Calculated properties

DFT (r2SCAN) run on B2 MgY [Pm-3m, No. 221] finished: atomic volume = 27.8 Å^3/atom [observed: volume = 27.65 Å³/atom (diffraction)]
DFT (PBEsol) run on Al1 Ge1 Li1 [F-43m, No. 216] finished: atomic volume = 17.6 Å^3/atom [observed: volume = 17.81 Å³/atom (293 K, diffraction)]
DFT-LDA run on zinc-blende AlAs [F-43m, No. 216], uniaxially strained by -3% along [111] finished: atomic volume = 21.9 Å^3/atom [observed: unstrained AlAs (F-43m): volume = 22.67 Å³/atom (diffraction)]
PET-OMAD-S (machine-learned potential) run on Ag1 Mg2 Ni1 Sb2 [P-4m2, No. 115] finished: atomic volume = 20.2 Å^3/atom
PET-OMAD-S (machine-learned potential) run on BeZnSe2 [R3m] finished: atomic volume = 19.6 Å^3/atom
PET-OMAD-S (machine-learned potential) run on La2 Se3 [P-3m1, No. 164] finished: atomic volume = 29.4 Å^3/atom
PET-OMat-S (machine-learned potential) run on Br1 K1 O3 [R3m, No. 160] (remark: doubtful: it relaxed to a cell whose proportions differ from the given one's by over 8%) finished: atomic volume = 18.9 Å^3/atom [observed: volume = 16.95 Å³/atom (diffraction)]
DFT-LDA run on Te1 Zn1 [R3m, No. 160] finished: atomic volume = 27.3 Å^3/atom [observed: Te1 Zn1 (F-43m): volume = 28.22 Å³/atom (diffraction)]
DFT (PBEsol) run on hcp Li [P63/mmc, No. 194], uniaxially strained by -3% along [0001] finished: atomic volume = 20.0 Å^3/atom [observed: unstrained Li (P63/mmc): volume = 21.34 Å³/atom (78 K, diffraction)]
PBE+D3 run on CaCl2 [Fm-3m] finished: atomic volume = 25.3 Å^3/atom [observed: CaCl2 (Pnnm): volume = 28.09 Å³/atom (diffraction)]
rSCAN run on B1 CdSe finished: atomic volume = 22.9 Å^3/atom [observed: CdSe (P63mc): volume = 28.05 Å³/atom (diffraction)]
DFT (PBEsol) run on As1 Ga3 P2 [I-4m2, No. 119] finished: atomic volume = 20.9 Å^3/atom